Calculated properties

r2SCAN predicts that a Ta-on-W substitution (TaW) in W₂MoSi₆ [C222, #21] (1-in-8 replacement) (remark: doubtful: the k-points may have missed a band edge, or a crossing of bands) has a calculated widest DOS gap near the Fermi level EF of 0.230 eV. rev-vdW-DF2 predicts that SnBiSbTe₄ [R3m, #160] has a lowest Γ-point phonon frequency excluding acoustic modes (imaginary reported as negative) of 32.88 cm^-1. LDA gives a two-dimensional (2D) nanosheet of Bi₂Sb₂S₃Te₃ [Cm, #8] (1-layer) an electron affinity (EA) of 5.02 eV. PBEsol gives Si₃Ge₃N₈ [C2, #5] an average high-frequency dielectric constant of 5.193 and an orientationally averaged refractive index in the long-wavelength limit of 2.279. HSE06@PBE gives the (100) surface of GeZrO4 [Cmmm] (6.6 Å film) an electron affinity (EA) of 5.95 eV. HSE03 gives a Zn-on-Ga substitution (ZnGa) in ScInGa₂O₆ [P3̄m1, #164] (1-in-6 replacement) a calculated widest DOS gap near the Fermi level EF of 2.779 eV, a calculated energy separation between the highest filled and lowest empty states of 0.773 eV, a total magnetic moment per cell of 1 μ_B and a largest local magnetic moment (spin contribution) of 0.313 μ_B. vdW-DF-C09 predicts that fluorite-type Al₂Cu [Fm3̄m, #225] has an electronic DOS in a window of about ±0.4 eV centered on the Fermi energy of 0.276 states/eV per atom. PBEsol predicts that PtNiAl₂ (100) [P2₁, #4] (14.2 Å thin film) has an electronic DOS in a window of about ±0.2 eV centered on the Fermi energy of 0.293 states/eV per atom. PBE gives MgCd₃O₄ [Cm, #8] a calculated minimum direct energy gap of 0.356 eV. r2SCAN gives Sb₄Se₃Te₃ (010) [C2/m, #12] (8.3 Å thin film) (remark: doubtful: it includes the strain energy of another functional's geometry) an E_surf of 0.19 J/m2. r2SCAN gives a neutral Pb vacancy (site 2 of 3) in Pb5S3Se2 [C2/m] (30-atom cell) a total magnetic moment per cell of 0.007 μ_B and a largest local magnetic moment (spin contribution) of 0.000 μ_B. WC gives olivine lithium iron arsenate [Pnma, #62] (remark: not the ground state; doubtful: it includes the strain energy of another functional's geometry) an enthalpy of formation of -1.37 eV/atom. PBE predicts that Tl3AsSeS2 [Cm] (remark: doubtful: the cell and its end members may not have kept one structure) has an enthalpy of mixing ΔH_mix from the R3m end members Tl₃AsSe₃ and Tl₃AsS₃ of 0.605 meV/atom. r2SCAN+rVV10 gives an Al-on-Sn substitution (AlSn) (site 3 of 3) in CuSn₃O₄ [P4mm, #99] (with 16.7% aluminum) an electronic DOS in a window of about ±0.4 eV centered on the Fermi energy of 0.093 states/eV per atom. LDA predicts that TaNb₅N₆ [P6̄m2, #187] has an electronic DOS in a window of about ±0.4 eV centered on the Fermi energy of 0.151 states/eV per atom. SevenNet-0 (machine-learned potential) gives Th₂Cu [I4/mcm, #140] a mean atomic volume of 25.6 Å3/atom. Experiment gives Th2Cu (I4/mcm) a volume of 26.00 Å³/atom (diffraction). PBE+D3(BJ) gives a neutral O vacancy (VO) in a sheet of lithium hydroxide (LiOH) (supercell size: 24 atoms) (remark: doubtful) a valence band maximum below the vacuum level of 4.99 eV. r2SCAN+D3(BJ) predicts that a C-on-As substitution (CAs) (6-fold site) in arsenic trisulfide (As₂S₃) [C2/m, #12] (1-in-12 replacement) has a cell length a of 13.08 angstrom, a b lattice parameter of 3.588 angstrom, a unit-cell parameter c of 9.309 angstrom, an average distance from the dopant site to its 6 nearest neighbors of 2.411 angstrom and a volume change per atom of -0.083 %. PBE+D4 predicts that neutral antisite Sb on the As sublattice (SbAs) (site 2 of 3) in Ga₈PAs₆Sb [Pmm2, #25] (32-atom simulation cell, with respect to the elemental phases) (remark: doubtful: it includes the strain energy of another functional's geometry) has an energy of formation of 0.75 eV. MACE-MPA-0 (machine-learned potential) predicts that cubic scandium nitride (110) (9.5 Å thin film) has an E_surf of 2.49 J/m2. PBEsol gives the (010) surface of TiW7 [Cmmm] (6.7 Å film) an E_surf of 3.47 J/m2. PET-OMAD-S (machine-learned potential) gives InAlAsSb [Pmm2] a mean atomic volume of 28.4 Å3/atom. PET-MAD-S 1.6 (machine-learned potential) predicts that CdCuGe [Ima2] (remark: without LO-TO splitting) has a highest optical phonon frequency at Γ of 218 cm^-1. PBEsol gives Cd₃SeTe₂ (100) [Imm2, #44] (4.5 Å thin film) an E_surf of 0.25 J/m2. PBE predicts that LaY (112̄0) [R3m, #160] (3.7 Å thin film) has a mean nearest-neighbour distance of 3.434 angstrom, a height difference between the highest and lowest nuclei in the film of 2.228 angstrom and a smallest interatomic separation of 3.352 angstrom. r2SCAN predicts that BeZnSnGeP₄ (100) [I4̄, #82] (13.5 Å thin film) (remark: doubtful: it includes the strain energy of another functional's geometry) has an E_surf of 1.14 J/m2. PBE+D3(BJ) predicts that a sheet of WCSe [Pmn21] (2 layers) has an electronic DOS in a window of about ±0.2 eV centered on the Fermi energy of 0.337 states/eV per atom. PBEsol gives a Sn-on-Sc substitution (SnSc) in scandium oxide (Sc₂O₃) [R3̄c, #167] (with 25% tin) (remark: doubtful: the moment doesn't fit the electron count, so bands are partly filled on this k-mesh) a total magnetic moment per cell of 0.658 μ_B and a largest local magnetic moment (spin contribution) of 0.171 μ_B. LDA gives cadmium diphosphide (CdP₂) [I4₁22, #98] a highest Gamma-point phonon wavenumber of the calculated cell of 452.2 cm^-1. LDA predicts that Cs₂Ge₂ICl₂Br₃ [P1, #1] has a ρ of 4.484 g/cc, a mean nearest-neighbour distance of 2.779 angstrom, a cell length a of 5.308 angstrom, a b lattice parameter of 5.577 angstrom, a unit-cell parameter c of 10.62 angstrom and a mean nearest-neighbor distance dNN(Cl) of 2.402 angstrom. PBE gives Ca₃La₃Pb₂ [R3̄m, #166] an electronic DOS in a window of about ±0.4 eV centered on the Fermi energy of 0.855 states/eV per atom. PBEsol gives Heusler Co₂MnGa (110) [Fm3̄m, #225] (8.0 Å thin film) a work function of 4.79 eV.